Ca2Pt3Al9 (Cmcm): theory against experiment

Volume: calculated: r²SCAN 16.93 Å³/atom | measured: 16.90 Å³/atom (293 K, diffraction)